Calculations on tungsten disulfide (WS$_2$) [R$\bar{3}$m] with PET-MAD-S 1.6 (machine-learned potential) (remark: doubtful: it includes the strain energy of another functional's geometry) yield a formation energy of -0.66 eV/atom. When WS2 (C7, P63/mmc) is measured, the formation enthalpy is -259.4 kJ/mol (298.15 K). With rVV10, we obtain for SiMnSe$_4$ [C2/m] ((100) in-plane biaxial strain of +0.5%) a longest distance from Se to its first shell of neighbours of 2.515 Å and a strain normal to the (100) plane of -0.685 %. Calculations on Ba$_3$SnO$_5$ [P$\bar{4}$3m] with MS2 (remark: doubtful) yield a hole mass (harmonic mean over directions) of 1.105 m_e. Calculations on Sc$_5$HfAu$_4$ [P4/mmm] with PET-OMat-S (machine-learned potential) yield a shear modulus (Hill average) of 33.39 GPa, a Young's modulus (Hill average) of 89.59 GPa, an elastic constant C11 of 124.8 GPa, an elastic constant C12 of 74.86 GPa, an elastic constant C13 of 83.92 GPa and an elastic constant C33 of 114.1 GPa. With HSE06 hybrid DFT, we obtain for CaGa2Se2Te2 [Cccm] an electron effective mass of 0.33 m_e. Calculations on TaV$_2$C$_2$ [R$\bar{3}$m] (+1.6% biaxial strain parallel to (11$\bar{2}$0), zero out-of-plane strain) with r2SCAN meta-GGA yield a density of states within about 0.2 eV of the Fermi level of 0.530 states/eV per atom, an energy relative to the unstrained cell of 10.43 meV/atom and a mean in-plane stress, positive in tension of 9.155 GPa. Calculations on ordered Ge$_{1.5}$Si$_{1.5}$C$_2$ [Imm2] with r2SCAN+D3(BJ) yield a reflectance at 589 nm of 18.33 %, a refractive index at 589 nm of 2.433, an extinction coefficient at 589 nm of 0.362, a refractive index at 193 nm of 2.907 and an extinction coefficient at 193 nm of 2.639. With PBEsol+SOC, we obtain for Mo$_3$Mn$_5$ [P4/mmm] (remark: doubtful) a density of states within about 0.2 eV of the Fermi level of 1.339 states/eV per atom, a largest spin moment on one atom of 1.864 μB and a largest orbital moment on one atom, in size of 0.007 μB. With DFT (PBEsol), we obtain for Hf$_2$Nb$_3$MoN$_6$ [Amm2] ((001) in-plane biaxial strain of -2%) a calculated band gap of 0.00 eV. Calculations on CBrN [I4mm] with TASK (remark: doubtful) yield a hole mass (harmonic mean over directions) of 1.644 m_e. Calculations on Hf$_2$ZrO [Cc] with r2SCAN+D3(BJ) yield a volume of 17.2 Å³/atom. Calculations on Ta3WTi2C6 [P-3m1] (-1% uniaxial strain along [11-20]) with DFT (PBEsol) yield a volume of 10.4 Å³/atom. Calculations on Co$_3$FePdNi$_3$ [P4mm] with DFT (PBEsol) yield a volume of 11.1 Å³/atom. Calculations on lithium ytterbium oxide (LiYbO$_2$) [R$\bar{3}$m] with DFT (PBEsol) yield a bulk modulus of 100 GPa. With r2SCAN+rVV10, we obtain for ordered Sb$_2$Se$_{0.5}$S$_{0.5}$ [P$\bar{3}$m1] a density of states within about 0.4 eV of the Fermi level of 0.468 states/eV per atom. With HSE06 hybrid DFT, we obtain for Li$_3$Y$_3$Pd$_2$PtSi$_3$ [Cc] a calculated band gap of 0.98 eV. With BEEF-vdW, we obtain for Zr2SnSSe5 [Cm] (+1.6% biaxial strain in the (001) plane) an energy relative to the unstrained cell of 3.728 meV/atom and a mean in-plane stress, positive in tension of 1.293 GPa. With r2SCAN+rVV10, we obtain for Cu$_2$Sn$_3$ZnO$_6$ [P4mm] a formation energy of -1.09 eV/atom. With HSE06 hybrid DFT, we obtain for In$_3$TiCu$_2$O$_6$ [C2/m] (remark: doubtful: the result may have an error that comes from the set-up or the analysis) a largest spin moment on one atom of 0.777 μB. Calculations on carbon (C) [C2/m] (+1% strain along [100], no Poisson relaxation) with HSE06 hybrid DFT yield a calculated band gap of 4.89 eV. In the lab, unstrained C (diamond, Fd-3m) shows a band gap of 5.5 eV. Calculations on Sc$_5$InN$_6$ [P4/mmm] ((001) in-plane biaxial strain of -3%) with r2SCAN meta-GGA yield a lattice constant a of 3.109 Å, a lattice constant c of 13.93 Å, a density of 5.225 g/cm³, a mean distance to the nearest neighbour of 2.198 Å, a shortest distance from N to its first shell of neighbours of 2.198 Å and a longest distance from N to its first shell of neighbours of 2.422 Å. Calculations on Co$_8$Sn [I4/mmm] (spin-polarized, FM) with MGGAC yield a calculated band gap of 0.00 eV. Calculations on ordered ScSi$_{1.5}$Ge$_{0.5}$ [Pm] with HISS yield a calculated band gap of 0.00 eV. Calculations on vanadium ditelluride (VTe$_2$) [P$\bar{3}$m1] with r2SCAN+rVV10 yield a volume of 25.9 Å³/atom. In experiments on VTe2 (C2/m), the volume is 24.47 Å³/atom (diffraction).